With HSE06, we obtain for Bi2GeTeO8 (P2/c) a calculated E_gap of 2.39 eV. Calculations on BaDyCuTe3 (Cmcm) with HSE06 (remark: 4f levels left out) yield a calculated E_gap of 1.11 eV. Calculations on NbTlO3 (Fd-3m) with PBEsol yield a calculated E_gap of 0.33 eV. With r2SCAN, we obtain for LiSiB6 (R-3m) a calculated E_gap of 1.84 eV. Calculations on Ba4Sb2O (Pnma) with HSE06 yield a calculated E_gap of 1.69 eV. With r2SCAN, we obtain for Ta3C2S2 (P-3m1) a calculated E_gap of 0.00 eV. Calculations on HfSeS (P-3m1) with HSE06 yield a calculated E_gap of 1.07 eV. Experiment gives V2O5 (orthorhombic layered (Pmmn)) an optical gap of 2.3 eV (single crystal, 300 K, transmission EELS). With HSE06, we obtain for γ′-V2O5 (Pnma) a calculated E_gap of 3.01 eV. Calculations on B6AsN4 (P-3) with HSE06 yield a calculated E_gap of 0.00 eV. Calculations on Cs2BaZn4Ga4Sb8O32 (P-4) with HSE06 yield a calculated E_gap of 3.53 eV. Calculations on Al3Li2NaSb2Te2Br2 (P3m1) with HSE06 yield a calculated E_gap of 0.00 eV. With r²SCAN+U, we obtain for Co3AsO8 (C2/m) a calculated E_gap of 1.53 eV. With an optimally tuned hybrid with spin-orbit coupling, we obtain for AgNa2Sb (Cmcm) a calculated E_gap of 1.23 eV. With PBEsol, we obtain for La3SbTe3 (P213) a calculated E_gap of 0.53 eV. Calculations on PtSnGe2As4 (I-42m) with HSE06+D3 yield a calculated E_gap of 0.00 eV. With r²SCAN+rVV10, we obtain for GaNaS2 (C2/c) a calculated E_gap of 3.20 eV. Calculations on Ga12La5 (R-3m) with r²SCAN+rVV10 yield a calculated E_gap of 0.00 eV. Calculations on GaCd7Mg23CuO32 (Cm) with r²SCANh yield a calculated E_gap of 0.93 eV. Calculations on Mo6Mg3Rb2O16 (P-3m1) with HSE06 yield a calculated E_gap of 2.83 eV. Calculations on CuAg2PO4 (P1) (without spin polarization) with r2SCAN yield a calculated E_gap of 0.72 eV. With HSE06, we obtain for HgCu2O4 (P-1) a calculated E_gap of 1.52 eV. Calculations on K3TaSe4 (Ama2) with HSE06 yield a calculated E_gap of 3.01 eV. Calculations on MoTeF10 (P21) with evGW0 yield a calculated E_gap of 6.35 eV. Calculations on In37Sc47Li6Cs6Te96 (P-3m1) (without spin polarization) with r²SCAN+rVV10 yield a calculated E_gap of 0.00 eV. Calculations on Gd8K8O13N3H3 (R-3m) with r2SCAN yield a calculated E_gap of 2.95 eV. Calculations on V7TaLu3SiO24 (P1) with HSE06 yield a calculated E_gap of 2.52 eV. Calculations on Zr4Hf3Au2N6 (I4mm) with r2SCAN yield a calculated E_gap of 0.00 eV. Calculations on ScLaSrGeO6 (R3) with HSE06 yield a calculated E_gap of 6.25 eV. With r2SCAN, we obtain for CoTaGe (Pnma) a calculated E_gap of 0.00 eV. With DD-r²SCANH with spin-orbit coupling, we obtain for Zn2P2O7 (C2/c) a calculated E_gap of 7.99 eV. With HSE06, we obtain for ordered Ga2.5Al1.5F11 (P1) a calculated E_gap of 5.95 eV. Calculations on Na2Si2O5 (I4/m) with HSE06 yield a calculated E_gap of 5.79 eV.